Computed values

According to rVV10, MoIrGe in Imma has a density of states within about 0.2 eV of the Fermi level of 0.582 states/eV per atom. At the LAK level, Sn4RuP4 in P1 (remark: doubtful: it includes the strain energy of another functional's geometry) shows a formation energy of -0.10 eV/atom. At the PBEsol level, NaLiZnPbSe4 in Pc shows a formation energy of -0.62 eV/atom. According to vdW-DF-cx, orthorhombic HOF in P2$_1$2$_1$2$_1$ (at 4 GPa) has a lowest optical phonon at the zone centre (negative if imaginary) of 104.6 cm⁻¹. At the PBEsol level, hexagonal AuCu$_6$Si in P$\bar{6}$m2 shows a formation energy of -0.06 eV/atom. At the r2SCAN level, trigonal ordered Ba$_{0.5}$Sr$_{0.5}$ in P$\bar{3}$m1 shows a density of states within about 0.2 eV of the Fermi level of 1.535 states/eV per atom, a mean Fermi velocity of 2.137 10⁵ m/s, a Drude plasma energy (mean over directions) of 2.012 eV, a Drude plasma energy (in the basal plane) of 2.100 eV, a Drude plasma energy (along c) of 1.823 eV and a resistivity times mean free path, ρλ (mean over directions) of 33.04 10⁻¹⁶ Ω m². According to r2SCAN, orthorhombic ordered Ta$_{0.5}$Nb$_{1.5}$Ni in Amm2 has a density of 10.38 g/cm³, a mean distance to the nearest neighbour of 2.605 Å, a lattice constant a of 3.566 Å, a lattice constant b of 4.200 Å, a lattice constant c of 12.33 Å and a mean distance from Ta to its 12 nearest neighbours of 2.841 Å. At the GW (G0W0@r²SCAN) level, ScGeTe3 in P-31m (on the lattice of ScSiTe3) shows a calculated band gap of 1.18 eV. According to PET-OMat-S (machine-learned potential), tetragonal Hf$_2$TaVC$_4$ in I4/mmm has a lowest optical phonon at the zone centre (negative if imaginary) of 153.7 cm⁻¹. According to LDA, trigonal GaAl$_5$N$_5$Sb in P3m1 has a density of states within about 0.4 eV of the Fermi level of 0.093 states/eV per atom. According to AM05, trigonal YScAlN$_3$ in P3m1 (remark: doubtful: it includes the strain energy of another functional's geometry) has a formation energy of -1.71 eV/atom. At the M08-HX level, trigonal Ca$_3$STe$_2$ in P$\bar{3}$m1 shows a calculated band gap of 4.35 eV. According to SOGGA11, monoclinic Nb$_2$O$_5$ in C2/m (+1.6% uniaxial strain along [100], other dimensions held) (remark: doubtful: it relaxed to a cell whose proportions differ from the given one's by over 8%; without LO-TO splitting) has a highest zone-center phonon of 929 cm-1. Measurements on unstrained Nb2O5 (N, C2/m) find a highest zone-centre phonon of 995 cm⁻¹ (298 K). According to r2SCAN, orthorhombic Ta$_2$TiC$_3$ in Immm has a lattice constant a of 3.130 Å, a lattice constant b of 4.416 Å, a lattice constant c of 9.380 Å, a density of 11.42 g/cm³ and a mean distance to the nearest neighbour of 2.199 Å. At the r2SCAN level, chalcopyrite CdSnAs$_2$ in I$\bar{4}$2d (+3% uniaxial strain along [110], other dimensions held) shows a lowest optical phonon at the zone centre (negative if imaginary) of 46.72 cm⁻¹. At the HSE06 level, tetragonal BaNi$_2$P$_2$ in I4/mmm (at 3 GPa) shows a calculated band gap of 0.00 eV. Experimentally, BaNi2P2 (122 type, I4/mmm) at ambient pressure has a band gap of 0 eV (a metal, no gap). At the PBEsol level, tetragonal Zr$_5$TaIr$_2$ in P$\bar{4}$m2 shows a lowest optical phonon at the zone centre (negative if imaginary) of 85.02 cm⁻¹. According to PBEsol, ZnCdSSe in Cm (+1% biaxial strain in the (001) plane) has a lowest optical phonon at the zone centre (negative if imaginary) of 41.50 cm⁻¹. According to PET-MAD-S 1.6 (machine-learned potential), rhombohedral CdHg$_6$Se$_7$ in R3m has a bulk modulus of 46 GPa. At the r2SCAN level, Mn6N in P-31m (-0.8% biaxial strain in the (0001) plane) (remark: without LO-TO splitting) shows a highest zone-center phonon of 674 cm-1. According to HSE06, monoclinic ordered SrZn$_{0.5}$Cd$_{1.5}$GeSi in C2 has a formation energy of -0.27 eV/atom. At the SOGGA level, monoclinic Ca$_3$In$_6$Bi$_2$Sb in C2/m shows a volume of 26.2 Å³/atom. At the BEEF-vdW level, orthorhombic V$_2$Ag$_5$Au$_3$ in Amm2 shows a formation energy of 0.15 eV/atom. At the LDA level, SrCdSi in I-4m2 (on the lattice of SrAgSi) shows a calculated band gap of 0.00 eV. According to PBEsol, RaTe2 in C2/c has a bulk modulus of 26 GPa. According to HSE06, cubic AgLaYAl in F$\bar{4}$3m (on the lattice of MgLaYAl) has a calculated band gap of 0.00 eV. At the PBEsol level, orthorhombic ordered Sc$_{0.75}$Al$_{0.25}$N in Cmmm (-1.5% biaxial strain in the (001) plane) shows an energy relative to the unstrained cell of 7.650 meV/atom and a mean in-plane stress, positive in tension of -7.856 GPa. According to HSE06, Li2CdSnSeSTe2 in Cm (remark: doubtful: it includes the strain energy of another functional's geometry) has a formation energy of -0.78 eV/atom. At the r²SCAN+D3(BJ) level, NaAuCdSiS2Se2 in P1 (on the lattice of NaAgCdSiS2Se2) shows a calculated band gap of 1.60 eV. At the PBEsol level, orthorhombic Zr$_2$Ti$_3$VO$_2$ in Imm2 shows a density of 6.061 g/cm³, a mean distance to the nearest neighbour of 2.113 Å, a lattice constant a of 4.581 Å, a lattice constant b of 5.920 Å, a lattice constant c of 8.264 Å and a mean distance from Ti to its 2 nearest neighbours of 2.063 Å. At the PBEsol level, CaBa4Se3S2 in Cm shows a volume of 31.9 Å³/atom. According to PBEsol, 2H-SiC (-4.5% uniaxial strain along [0001], other dimensions held) (remark: without LO-TO splitting) has a highest zone-center phonon of 904 cm-1. In the lab, unstrained SiC (3-layer polytype, F-43m) shows a highest zone-centre phonon of 795 cm⁻¹ (Raman).